formula & space group & case & measured & method & volume [Å³ per atom] \\
\hline
L12 Pd$_3$Fe & - & - & - & GGA-PBE & 14.7 \\
trigonal In$_3$GaTe$_2$Se$_2$ & P3m1 & biaxially strained by +3% in the (0001) plane & - & PBE+D3(BJ) & 32.0 \\
hexagonal TmLa & P$\bar{6}$m2 & - & - & MACE-MPA-0 (machine-learned potential) & 33.8 \\
orthorhombic Sc$_2$InN$_3$ & Immm & uniaxial [100] strain of -1.2% & - & LDA & 11.3 \\
rock-salt PbSe & Fm-3m & - & volume 28.67 Å³/atom (298 K, diffraction) & r²SCAN & 29.4 \\
Ti2TaNbRu4 & P4/mmm & -2% uniaxial strain along [110] & - & r²SCAN & 15.0 \\
orthorhombic Sc$_2$GaAl$_2$Sb$_5$ & Imm2 & - & - & LDA & 30.2 \\
rhombohedral InGa$_2$AlO$_6$ & R3 & uniaxial [0001] strain of -3% & - & GGA-PBEsol & 9.9 \\
trigonal Cu$_2$ZnPbO$_4$ & P$\bar{3}$m1 & - & - & SevenNet-l3i5 (machine-learned potential) & 14.7 \\
monoclinic CSi$_2$O$_6$ & C2 & - & - & GGA-PBE & 10.7 \\
beta-GaN & - & at 3 GPa & GaN (P63mc) at ambient pressure: volume 11.52 Å³/atom (diffraction) & GGA-PBE & 11.6 \\
CaSrSn2O6 & Amm2 & - & - & MACE-MPA-0 (machine-learned potential) & 13.8 \\
monoclinic MgCdZn$_2$S$_4$ & Pm & - & - & GGA-PBEsol & 21.3 \\
TiTaGe2 & P4/mmm & - & - & GGA-PBEsol & 15.9 \\
monoclinic CoZnSe$_2$ & Cm & - & - & GGA-PBE & 23.0 \\
monoclinic Cd$_3$SeTe$_2$ & Cm & uniaxial [001] strain of +1% & - & GGA-PBEsol & 32.2 \\
Cs4NiGe2O7 & P-1 & - & - & PBE+U & 23.1 \\
CaCu5-type LaCo$_5$ & P6/mmm & - & volume 14.96 Å³/atom (diffraction) & MACE-MPA-0 (machine-learned potential) & 14.6 \\
monoclinic YGaAlN$_3$ & Cm & uniaxial [001] strain of -1.5% & - & GGA-PBE & 13.0 \\
AgGaTe2 & I-42d & - & volume 29.51 Å³/atom (diffraction) & r²SCAN & 30.5 \\
trigonal TiSSe & P3m1 & - & - & PBE+D3(BJ) & 19.7 \\
Li2TaNbO6 & Fm-3m & - & - & LAK & 12.4 \\
hexagonal ordered Hf$_{0.5}$Zr$_{0.5}$N & P$\bar{6}$m2 & - & - & GGA-PBE & 12.2 \\
tetragonal Mn$_3$Co$_3$Pt$_2$ & P$\bar{4}$m2 & uniaxial [001] strain of +1% & - & PET-OMat-S (machine-learned potential) & 12.7 \\
monoclinic HfZrCN & Cm & uniaxial [100] strain of +1.6% & - & LDA & 11.9 \\
Ga-II & I$\bar{4}$3d & biaxially strained by +0.5% in the (111) plane & unstrained Ga (Cmcm): volume 18.63 Å³/atom (220 K, diffraction) & r²SCAN & 17.8 \\
tetragonal Zn$_4$GeSiO$_8$ & I$\bar{4}$ & - & - & rigid-ion Morse (force field) & 11.7 \\
tetragonal W$_5$Si$_3$ & I4/mcm & uniaxial [001] strain of +1% & - & PET-OMAD-S (machine-learned potential) & 14.3 \\
trigonal B$_3$P$_2$Sb & P3m1 & - & - & AM05 & 13.8 \\
lonsdaleite (C) & - & biaxially strained by -2% in the (0001) plane & unstrained C (P63/mmc): volume 5.66 Å³/atom (diffraction) & SCC-DFTB (tight binding) & 5.4 \\
tetragonal In$_2$TaNb$_3$Ge$_4$Sb$_2$ & I4mm & - & - & GGA-PBEsol & 18.8 \\
hexagonal InBNAs & P$\bar{6}$m2 & - & - & r²SCAN+D3(BJ) & 18.5 \\